First-principles data

According to r2SCAN, a neutral nickel-site vacancy (V_{Ni}) (site 1 of 5) in PdNi7Ge4Si4 (space group Pm) (cell size N_atoms = 32) has a density of states within about 0.4 eV of the Fermi energy of 0.296 states/eV per atom.
At the r²SCAN0 level, a (100)-oriented ZrTiO4 surface (space group Pmma) (thickness t = 3.9 Å) shows an electron affinity χ of 3.2 eV.
According to PBE+D3, the (100) surface of AgO4I (space group I-42m) (5.2 Å film) has an electron affinity χ of 5.5 eV.
According to WC, a neutral tantalum-site vacancy (V_{Ta}) in TaNbC (space group P3m1) (cell size N_atoms = 27) has a density of states within about 0.4 eV of the Fermi energy of 0.479 states/eV per atom.
According to PBEsol, arsenic incorporated on the germanium sublattice (As_{Ge}) (site 1 of 5) in Mo4Ge5Si3 (space group Pm) (As doping level: 10%) has a density of states within about 0.4 eV of the Fermi energy of 0.143 states/eV per atom.
According to HSE06@PBE, a (11-20)-oriented MgPbSSe surface (space group R3m) (thickness t = 6.1 Å) has a calculated energy gap of 1.4 eV.
At the SevenNet-l3i5+D3(BJ) (machine-learned potential) level, CdI2-type SnSe2 shows a cell volume per atom of 26 Å^3/atom. When it is measured, the volume is 25.64 Å³/atom (diffraction).
At the PBE level, Al substituting for Si (site 3 of 4) in TiPt2NiSi4 (space group Pm) (6.25% Al) shows a unit-cell parameter a of 5.487 Å, a lattice constant b of 3.538 Å, a unit cell dimension c of 6.122 Å, an average bond length at the dopant site (8 nearest neighbors) of 2.593 Å and a volumetric strain based on volume per atom of 0.424 %.
According to r2SCAN, a (11-20)-oriented Zr2CN surface (space group R-3m) (thickness t = 8.2 Å) has a density of states within about 0.2 eV of the Fermi energy of 0.241 states/eV per atom.
According to HSE06@PBE, wurtzite BP has a calculated energy gap of 1.7 eV. When BP (F-43m) is measured, the band gap is 2.0 eV (298 K).
At the PBEsol level, villiaumite (NaF) shows a unit-cell parameter a of 4.646 Å. In the lab, it shows a = 4.62 Å (298 K).
According to PET-OMat-S (machine-learned potential), CdZn4Se5 (space group R3m) has a cell volume per atom of 25 Å^3/atom.
At the PBEsol level, K2NaTaNb2O9 (space group Pm) shows an electron effective mass m* of 0.45 m0.
According to PBE, a (11-20)-oriented w-InN surface (thickness t = 9.0 Å) has an ionization energy of 5.3 eV.
At the PBEsol level, indium incorporated on the germanium sublattice (In_{Ge}) (site 2 of 2) in GeSi7 (space group Pm) (1 of 4 replaced) (remark: doubtful) shows a ΔE_sub of 1.3 eV.
At the LDA level, Zn6As2PBr3 (space group P1) (remark: doubtful: it includes the strain energy of another functional's geometry) shows an alloy formation enthalpy from the P2 parent compounds Zn2AsBr and Zn2PBr of -2.973 meV atom⁻¹.